ZrV4W in F-43m by PBEsol -> V/N 14.8 Å3/atom
K3TaS4 in P-43m by PET-MAD-S 1.6 (machine-learned potential) -> κl,avg (300 K) 1.177 W m-1 K-1, isotopically pure lattice thermal conductivity κ_pure at 300 K, averaged over x, y and z 1.180 W m-1 K-1
MgAgSe2O6 in C2/m, +2.4% uniaxial strain along [100] by r2SCAN-L -> electronic density of states near the Fermi level (within about 0.2 eV) 0.253 states/eV per atom, energy difference ΔE with respect to the unstrained lattice 0.363 meV/atom, longitudinal stress in uniaxial tension (+) or compression (−) 0.662 GPa
Au3NbSe2STe in Cm, #8 by PBEsol (remark: doubtful) -> one-third of the trace of the high-frequency dielectric tensor 9.306, direction-averaged n(0) 3.051
HfSn2SSe5 in P3m1, #156 by rVV10 -> calculated bandgap energy 0.32 eV
zinc-blende gallium arsenide, ε_biax = +2% in the (110) plane by r2SCAN -> V/N 23.5 Å3/atom [expt.: unstrained GaAs (F-43m): volume = 22.59 Å³/atom (diffraction)]
Y6Cr2InN3 in C2/m, #12 by r2SCAN (remark: not the ground state) -> E_form -0.86 eV/atom
Ti2Co3Al in P4/mmm, #123 by PBEsol -> elastic stiffness constant C13 137.5 GPa, elastic stiffness constant C33 277.2 GPa, elastic stiffness constant C44 90.06 GPa, maximum local spin moment 0.907 μB, Poisson's ratio νH in the Hill approximation 0.307, polycrystalline longitudinal elastic wave velocity vl 6.537 km s⁻¹
TaSi3CGe3 in R3m, #160 by PBEsol -> V/N 18.6 Å3/atom
CrRu2In in R-3m, #166 by PBEsol+DMFT (remark: not the ground state) -> largest screened d-shell local moment in the paramagnetic phase 1.894 μB, maximum equal-time d-shell moment 2.626 μB, mass enhancement m*/m 2.726
LiAgO in F-43m, #216 by HSE06 -> E_form -0.66 eV/atom
Na2HgSiS2Se2 in Fmm2 by r2SCAN -> E_form -0.84 eV/atom
CdGaBiSe in R3m by LDA -> B0 50 GPa
Cs4Mg2Cd2As3P in Fmm2, #42 by HSE06 -> E_form -0.61 eV/atom
IrSbTe in P2_13, #198 by r2SCAN (remark: without LO-TO splitting) -> maximum zone-center phonon frequency (no LO-TO splitting) 208 cm^-1
Al5InAs6 in P-31m, #162, uniaxial ε_[1-100] = -3%, ε⊥ = 0 by r2SCAN (remark: without LO-TO splitting) -> maximum zone-center phonon frequency (no LO-TO splitting) 354 cm^-1
ordered Ga0.25Al0.75N in R3m, #160, fixed InAl3N4 cell by HSE06 -> calculated bandgap energy 3.73 eV [expt.: Ga0.25Al0.75N (alloy, wurtzite, P63mc): band gap = 5.25 eV (film, 300 K, deep-UV photoluminescence)]
Ni2AuIn in P4/mmm by HSE06 -> calculated bandgap energy 0.00 eV
GaMoO4F in P4/nmm, #129, at a pressure of 12 GPa by evGW@r2SCAN -> calculated bandgap energy 6.44 eV
Sr4SSe3 in Pmmm by PET-MAD-S 1.6 (machine-learned potential) -> B0 46 GPa
HfCoAl5 in P4/mmm by PBEsol -> B0 121 GPa
MnFe2S4 in C2/m, #12 by PBEsol (remark: doubtful) -> electronic density of states near the Fermi level (within about 0.4 eV) 0.771 states/eV per atom
Pt2Mo-type MoNi2 by vdW-DF-C09 -> E_form -0.11 eV/atom
MgZn4Te2Se3 in Cm, #8 by PET-OMAD-S (machine-learned potential) -> isotropic shear modulus μ (Hill approximation) 21.98 GPa, E_VRH 57.83 GPa, Poisson's ratio νH in the Hill approximation 0.316, polycrystalline longitudinal elastic wave velocity vl 4.001 km s⁻¹, transverse sound velocity vt of the polycrystalline aggregate 2.076 km s⁻¹, θD^el 235.5 K
Cs2ThSnS4 in P2/m, #10 by DSH -> calculated direct band gap 2.663 eV
MgZn3S2Te2 in C2, #5, -0.8% strain applied along the [100] axis by PET-OMat-S (machine-learned potential) -> energy difference ΔE with respect to the unstrained lattice 0.247 meV/atom, longitudinal stress in uniaxial tension (+) or compression (−) -0.390 GPa
B1 quicklime, +2% biaxial strain parallel to (110), zero out-of-plane strain by HSE06+BSE -> exciton binding energy (lowest direct state) 0.495 eV, lowest bright exciton energy 5.094 eV, n_BSE(589 nm) 2.024 [expt.: unstrained CaO (cubic, Fm-3m): refractive index = 1.838 (at 589 nm, 298 K)]
SnGe2C in R3m, #160 by PBEsol -> lowest ω_opt(Γ) (< 0 if imaginary) 71.70 cm^-1
HfTi2Zn3 in P-3m1, #164 by PBEsol -> B0 127 GPa
Ta2AlCo5 in C222, -1.2% uniaxial strain along [100] by optB86b-vdW -> net magnetization 0.22 μB/atom
ordered PtSe1.2Te0.8 in P3m1, #156, +1.5% strain applied along the [11-20] axis by rVV10 (remark: without LO-TO splitting) -> maximum zone-center phonon frequency (no LO-TO splitting) 189 cm^-1
CuGeBi in P3m1, #156 by r2SCAN (remark: without LO-TO splitting) -> maximum zone-center phonon frequency (no LO-TO splitting) 212 cm^-1